How well do first-principles methods describe UIr2 (Fd-3m)?

Density: calculated: DFT-PBE 19.39 g/cm³; DFT-PBEsol 20.15 g/cm³; DFT-r2SCAN 19.38 g/cm³ | measured: 19.62 g/cm³ (MgCu2 type (C15), 293 K, X-ray powder diffraction)
Volume: calculated: DFT-r2SCAN 17.78 Å³/atom; PBEsol+D3(BJ) 16.63 Å³/atom; DFT-PBE 17.77 Å³/atom; CHGNet 0.3.0 (machine-learned potential) 17.56 Å³/atom; DFT-PBEsol 17.1 Å³/atom; PET-OMat-S (machine-learned potential) 17.74 Å³/atom; SevenNet-l3i5 (machine-learned potential) 17.82 Å³/atom | measured: 17.64 Å³/atom (diffraction)
Lattice constant a: calculated: DFT-PBEsol 7.431 Å | measured: 7.494 Å (MgCu2 type); 7.509 Å (MgCu2 type (C15), 293 K, X-ray powder diffraction)
Debye temperature: calculated: PBEsol+D3(BJ) 308.4 K; DFT-PBEsol 296.9 K; DFT-r2SCAN 290 K | measured: 227 K (polycrystal, calorimetric, T^3 term of the specific heat)
Band gap: calculated: WC 0.00 eV; PBEsol+D3(BJ) 0.00 eV; r2SCAN+SOC 0.00 eV; optPBE-vdW 0.00 eV; HSE03 0.00 eV; mBEEF 0.00 eV; DFT-HSE06 0.00 eV; DFT-PBE 0.00 eV; DFT-PBEsol 0.00 eV; DFT-r2SCAN 0.00 eV; DFT (LDA) 0.00 eV | measured: 0 eV (a metal, no gap)